DFT results

PET-OMat-S (machine-learned potential) gives In₃Ga₃N₄As₂ (space group Cm) (+3% biaxial strain in the (001) plane) an energy relative to the unstrained cell of 3.759 meV/atom and a mean in-plane stress, positive in tension of 0.307 GPa.

DFT-LDA predicts that ordered Ge₀.₉Si₀.₁ (space group R3m) (+0.75% shear strain between [1-100] and [0001]) has an energy relative to the unstrained cell of 0.172 meV/atom and a shear stress of 0.331 GPa.

r2SCAN meta-GGA gives RbCu₄Te₃ (space group P4/mmm) a lattice constant a of 4.193 Å, a lattice constant c of 10.92 Å, a density of 6.248 g/cm³, a mean distance to the nearest neighbour of 2.740 Å, a shortest distance from Cu to its first shell of neighbours of 2.583 Å and a longest distance from Cu to its first shell of neighbours of 2.965 Å.

r2SCAN meta-GGA predicts that a nanosheet of tantalum nickel sulfide (remark: doubtful: so small a gap may close between the k-points) has a computed band gap of 0.0 eV.

SCAN gives TaNb₂C₃ (space group R32) (+3% uniaxial strain along [0001]) a density of states within about 0.2 eV of the Fermi level of 0.773 states/eV per atom.

GGA-PBEsol gives Cs₂LiGaCl₆ (space group P4/mmm) a formation energy of -1.6 eV/atom.

CHGNet 0.3.0 (machine-learned potential) gives Ti₅CN₄ (space group Immm) (-0.8% uniaxial strain along [001]) a volume of 10 Å³/atom.

WC predicts that B₃NP₂ (space group P3m1) (remark: doubtful: it includes the strain energy of another functional's geometry) has a formation energy of -0.3 eV/atom.

DFT-LDA gives Ge₂SbAlTe₅ (space group P3m1) (at 6 GPa) a computed band gap of 0.0 eV.

rev-vdW-DF2 gives ordered W₀.₅Mo₀.₅O₃ (space group P2₁/m) (-0.8% uniaxial strain along [010]) a hole mass (harmonic mean over directions) of 1.727 m_e, an energy relative to the unstrained cell of 0.611 meV/atom and a uniaxial stress, positive in tension of -1.980 GPa.

DFT-LDA predicts that CoNi₃Si₈ (space group Pm-3m) (+1% biaxial strain in the (001) plane) has a computed band gap of 0.0 eV.

PET-OMat-S+D3(BJ) (machine-learned potential) predicts that alpha-bismuth(III) selenide (+3% biaxial strain in the (0001) plane) has an energy relative to the unstrained cell of 11.75 meV/atom and a mean in-plane stress, positive in tension of 2.042 GPa.

rSCAN predicts that PtCu₄ (space group R-3m) (+1.5% biaxial strain in the (0001) plane) has a density of states within about 0.2 eV of the Fermi level of 0.331 states/eV per atom.

GGA-PBE gives LaYAl₂O₆ (space group I-42m) a lowest optical phonon at the zone centre (negative if imaginary) of -130.6 cm⁻¹.

GGA-PBE gives delta-hafnium nitride (-2.4% biaxial strain in the (001) plane) a density of states within about 0.2 eV of the Fermi level of 0.287 states/eV per atom and a mean Fermi velocity of 11.18 10⁵ m/s.

GGA-PBEsol predicts that TlAuNAs (space group R3m) (at 3 GPa) has a volume of 20 Å³/atom.

GGA-PBE predicts that BiFeAl₂O₆ (space group R3) (remark: not the ground state) has a magnetic moment of 0.5 μB/atom.

SevenNet-0 (machine-learned potential) gives TaMnMoP3 (space group R3) a formation energy of -0.6 eV/atom.

GGA-PBEsol gives NaSnIBr₂ (space group P4/mmm) a formation energy of -1.1 eV/atom.

rev-vdW-DF2 gives orthorhombic SiSe2 (space group Ibam) (+1.5% biaxial strain in the (001) plane) an electron effective mass of 0.62 m_e.

MS2 gives Ge3Si2C3 (space group Amm2) a density of states within about 0.2 eV of the Fermi level of 0.245 states/eV per atom.

As measured, unstrained SnS2 (P-3m1) has an electronic permittivity of 5.7 (along c). PBE+D3(BJ) predicts that 2H-tin disulfide (space group P-3m1) (-0.8% biaxial strain in the (0001) plane) has a lowest optical phonon at the zone centre (negative if imaginary) of 202.7 cm⁻¹ and a mean electronic relative permittivity of 7.953.

As measured, AgCrSe2 (R3m) has an ordered moment of 2.55 μB (for Cr, powder neutron diffraction). HSE03 gives silver chromium diselenide (space group R3m) (spins ferromagnetic) a largest spin moment on one atom of 3.127 μB.

GGA-PBEsol predicts that α-ytterbium dihydride (-2% uniaxial strain along [100]) (remark: 4f levels left out) has an energy relative to the unstrained cell of 0.909 meV/atom.